DFT results

Rb₂K₂CdBi₂ [#166] was studied in DFT-HSE06, where its computed max. energy gap near EF equals 0.857 eV and its computed highest occupied to lowest unoccupied eigenvalue gap equals 0.857 eV. Sr₃Bi₂ (tristrontium dibismuthide) [#148] was studied in PBE0+SOC (remark: doubtful: the k-mesh, or the interpolation on it, may be too coarse), where its computed max. energy gap near EF equals 0.592 eV and its computed highest occupied to lowest unoccupied eigenvalue gap equals 0.592 eV. The point defect O_{N} (site 7 of 7) in Ga₃AlB₃N₇ [#160] (3.57% O) was studied in DFT-HSE06, where its computed max. energy gap near EF equals 3.129 eV and its computed highest occupied to lowest unoccupied eigenvalue gap equals 0.000 eV. CdZn5O6 [P31m] was studied in mBJ, where its computed max. energy gap near EF equals 2.228 eV and its computed highest occupied to lowest unoccupied eigenvalue gap equals 2.228 eV. The neutral point defect V_{Se} (5-fold site) in Hf₂Se₃ [#11] (30-atom cell) was studied in PBE0 (remark: doubtful), where its computed max. energy gap near EF equals 0.875 eV and its computed highest occupied to lowest unoccupied eigenvalue gap equals 0.875 eV. GeBi₄S₇ [#8] was studied in r²SCAN+rVV10, where its computed max. energy gap near EF equals 0.974 eV and its computed highest occupied to lowest unoccupied eigenvalue gap equals 0.974 eV. Within DFT-PBEsol, the neutral point defect V_{Te} (site 2 of 4) in Zn₅SeTe₄ [#8] (30-atom cell) is found to have a computed max. energy gap near EF of 1.154 eV and a computed highest occupied to lowest unoccupied eigenvalue gap of 1.154 eV. Within DFT-PBEsol, the point defect P_{O} (4-fold site) in MgCuVO₄ [#63] (1 in 16) (remark: doubtful: the moment doesn't fit the electron count, so bands are partly filled on this k-mesh) is found to have a computed max. energy gap near EF of 0.734 eV and a computed highest occupied to lowest unoccupied eigenvalue gap of 0.000 eV. The point defect Al_{Cd} (next to 1 S, 2 Se and 1 Te) in Cd₆SSe₄Te [#1] (1 in 18) was studied in DFT-HSE06, where its computed max. energy gap near EF equals 1.415 eV and its computed highest occupied to lowest unoccupied eigenvalue gap equals 0.000 eV. Within evGW@r²SCAN, AgAlTe2 [I-42d] is found to have a computed max. energy gap near EF of 2.216 eV and a computed highest occupied to lowest unoccupied eigenvalue gap of 2.216 eV. In experiments on AgAlTe2 (I-42d), the band gap is 2.27 eV (chalcopyrite, direct). Within DFT-HSE06, Cd substituting for In in CuAu-ordered CuInS2 [P-4m2] (1 in 8) is found to have a computed max. energy gap near EF of 1.214 eV and a computed highest occupied to lowest unoccupied eigenvalue gap of 0.000 eV. When undoped CuInS2 (chalcopyrite, I-42d) is measured, the band gap is 1.5 eV (298 K). The point defect O_{F} (6-fold site) in CsNa₂F₃ [#71] (1 in 15) was studied in r²SCANh (remark: doubtful), where its computed max. energy gap near EF equals 3.184 eV. Within DFT-PBEsol, the neutral point defect V_{O} (site 1 of 3) in CaNb₂O₆ (calcium metaniobate) [#12] (36-atom cell) is found to have a computed max. energy gap near EF of 3.175 eV and a computed highest occupied to lowest unoccupied eigenvalue gap of 0.415 eV. The point defect Hf_{V} in B-vanadium pentoxide [#15] (1 in 8) was studied in DFT-HSE06 (remark: doubtful: the cell isn't fully relaxed), where its computed max. energy gap near EF equals 2.934 eV and its computed highest occupied to lowest unoccupied eigenvalue gap equals 0.000 eV. When undoped V2O5 (Pmmn) is measured, the band gap is 2.34 eV. Within r²SCAN+D3(BJ), Ba₂MgAs₂ [#72] is found to have a computed max. energy gap near EF of 0.983 eV and a computed highest occupied to lowest unoccupied eigenvalue gap of 0.983 eV. As substituting for C in Al2CS [P-4m2] (1 in 8) was studied in DFT-r2SCAN, where its computed max. energy gap near EF equals 0.943 eV and its computed highest occupied to lowest unoccupied eigenvalue gap equals 0.000 eV. The point defect Pd_{V} (site 2 of 4) in SrV₄O₁₀ [#2] (1 in 8) was studied in B3PW91 (remark: doubtful), where its computed max. energy gap near EF equals 1.525 eV. Within r²SCAN0, the point defect Sc_{Sb} in tellurantimony (antimony telluride) (1 in 14) is found to have a computed max. energy gap near EF of 1.601 eV and a computed highest occupied to lowest unoccupied eigenvalue gap of 1.601 eV. Measurements on undoped Sb2Te3 (rhombohedral tetradymite-type, R-3m) find a band gap of 0.26 eV (4.2 K, tunnelling spectroscopy). Mg₂Cd₂S₃Te [#160] was studied in DFT-PBEsol, where its computed max. energy gap near EF equals 0.439 eV and its computed highest occupied to lowest unoccupied eigenvalue gap equals 0.439 eV. Ga3AlN4 [R3m] was studied in DD-PBE0, where its computed max. energy gap near EF equals 3.725 eV and its computed highest occupied to lowest unoccupied eigenvalue gap equals 3.725 eV. Experiment gives Al0.25Ga0.75N (alloy, amorphous) an optical gap of 4.1 eV (film, from transmission cutoff near 300 nm, UV-visible transmission). Within DFT-HSE06, the point defect Pd_{Sb} in Sb₂Se₂Te [#166] (1 in 14) (remark: doubtful: the moment doesn't fit the electron count, so bands are partly filled on this k-mesh) is found to have a computed max. energy gap near EF of 0.287 eV, a computed highest occupied to lowest unoccupied eigenvalue gap of 0.000 eV, a total spin moment ms of the cell of 1.25 μB and a maximum spin magnetic moment on a single atom of 0.546 μB. Within RS-DDH, a neutral Cu-on-Mg antisite in KMgCuS2 [P2/c] (40-atom cell) (remark: doubtful) is found to have a computed max. energy gap near EF of 2.148 eV. Within HLE17, wolframite-type gallium tantalate is found to have a computed max. energy gap near EF of 3.707 eV and a computed highest occupied to lowest unoccupied eigenvalue gap of 3.707 eV. When it is measured, the band gap is 4.61 eV (powder, diffuse reflectance). Within evGW@r²SCAN, chalcopyrite copper aluminum ditelluride is found to have a computed max. energy gap near EF of 1.950 eV and a computed highest occupied to lowest unoccupied eigenvalue gap of 1.950 eV. When it is measured, the band gap is 2.06 eV (approximate). The point defect Sb_{Se} (site 1 of 2) in Mo₂VSe₂Te₄ [#156] (1 in 8) was studied in PBE0, where its computed max. energy gap near EF equals 0.845 eV, its computed highest occupied to lowest unoccupied eigenvalue gap equals 0.845 eV, its total spin moment ms of the cell equals 3 μB and its maximum spin magnetic moment on a single atom equals 1.349 μB. Within DFT-r2SCAN, a neutral K vacancy in Fr3K2AgSb2 [R-3m] (32-atom cell) is found to have a computed max. energy gap near EF of 1.053 eV and a computed highest occupied to lowest unoccupied eigenvalue gap of 0.000 eV. Within DD-RSH-CAM, boron substituting for copper in Cu2SrO2 [I41/amd, no. 141] (doped with 12.5% boron) is found to have a computed max. energy gap near EF of 2.914 eV and a computed highest occupied to lowest unoccupied eigenvalue gap of 2.914 eV. Measurements on undoped Cu2SrO2 (I41/amd) find a band gap of 3.3 eV (298 K). Within DD-r²SCANH, the point defect Cu_{Mg} in Mg₂V₂O₇ (magnesium pyrovanadate) [#15] (1 in 8) is found to have a computed max. energy gap near EF of 5.774 eV, a computed highest occupied to lowest unoccupied eigenvalue gap of 5.774 eV, a total spin moment ms of the cell of 1 μB and a maximum spin magnetic moment on a single atom of 0.830 μB. Ge₃Sn₂SiN₈ [#6] was studied in DFT-r2SCAN, where its computed max. energy gap near EF equals 1.873 eV and its computed highest occupied to lowest unoccupied eigenvalue gap equals 1.873 eV. The neutral point defect V_{Cd} (site 4 of 8) in Cd₂SSe [#160] (48-atom cell) was studied in mTASK, where its computed max. energy gap near EF equals 2.187 eV and its computed highest occupied to lowest unoccupied eigenvalue gap equals 0.000 eV. Within GW (G0W0@r²SCAN), BaNiO₃ (barium nickelate) [#186] is found to have a computed max. energy gap near EF of 2.909 eV and a computed highest occupied to lowest unoccupied eigenvalue gap of 2.909 eV. Within DFT-r2SCAN, the point defect Mo_{Sn} in pyrite-type tin dioxide [#205] (25% Mo) is found to have a computed max. energy gap near EF of 1.127 eV and a computed highest occupied to lowest unoccupied eigenvalue gap of 0.000 eV. In experiments on SnO2 (P42/mnm), the band gap is 3.6 eV (n-type).